Si8C7Ge [Pm], +2.4% uniaxial strain along [001] by PBEsol => density of states within about 0.4 eV of the Fermi level 0.077 states/eV per atom
TiZrO₄ [Pmmn, No. 59] by LDA => density 5.575 g/cm³, mean distance to the nearest neighbour 1.975 Å, lattice constant a 3.440 Å, lattice constant b 3.469 Å, lattice constant c 10.14 Å, mean distance from the Ti site to its 8 nearest neighbours 2.127 Å [experiment: TiZrO4 (orthorhombic, Pbcn): density 5.06 g/cm³]
AlGaO₃ [R3c, No. 161], -0.5% uniaxial strain along [0001] by PBEsol (remark: doubtful) => uniaxial stress, positive in tension -1.571 GPa
Bi₃SbS₆, two-dimensional structure by PBE (remark: doubtful) => electron affinity 5.3 eV
CoNiSbI [P3m1, No. 156] by LDA => volume 21 Å³ per atom
hexagonal diamond Si [P6₃/mmc, No. 194], -1% uniaxial strain along [1-100] by PW91 (remark: without LO-TO splitting) => highest zone-center phonon frequency 503 cm⁻¹ [experiment: unstrained Si (4-layer polytype, P63/mmc): highest zone-centre phonon 516 cm⁻¹ (powder, Raman at room temperature)]
Co3Pd [Imm2], -3.6% biaxial strain in the (010) plane by MEAM (force field) => energy relative to the unstrained cell 55.26 meV/atom, mean in-plane stress, positive in tension -21.93 GPa
Sr₂Ga₃Al₅ [P2, No. 3] by PBE+D3(BJ) => volume 21 Å³ per atom